| crystal | space group | case | functional | result | lab value |
|---|---|---|---|---|---|
| α-NbPd3 | - | - | BEEF-vdW | electronic density of states near the Fermi level (within about 0.4 eV) 0.528 states/eV per atom | - |
| hexagonal InScTe2 | #187 | 4 + 4 superlattice | LDA | electronic density of states near the Fermi level (within about 0.4 eV) 0.435 states/eV per atom | - |
| monoclinic PdPt4V | #12 | - | r2SCAN+SOC | electronic density of states near the Fermi level (within about 0.4 eV) 1.024 states/eV per atom | - |
| hexagonal CoMnSi | #194 | - | LDA | electronic density of states near the Fermi level (within about 0.4 eV) 0.855 states/eV per atom; near-E_F spin polarization -19.66 %; max. atomic spin moment m_s 1.909 μB; magnetocrystalline anisotropy energy (positive for an easy axis) -0.024 meV atom⁻¹; MAE density (easy axis if positive) -0.371 MJ/m³; orbital magnetic moment of the most magnetic element 0.015 μB | CoMnSi (Pnma): ordered moment 2.2 μB (for Mn, roughly, in the non-collinear state) |